DFT results

Y2C (yttrium hypocarbide) in Fd-3m, (001) slab, t_film = 5.1 Å / r²SCAN+SOC / electron work function: 2.80 eV; vs observed: Y2C (R-3m): work function = 2.9 eV (polycrystal, photoelectron spectroscopy)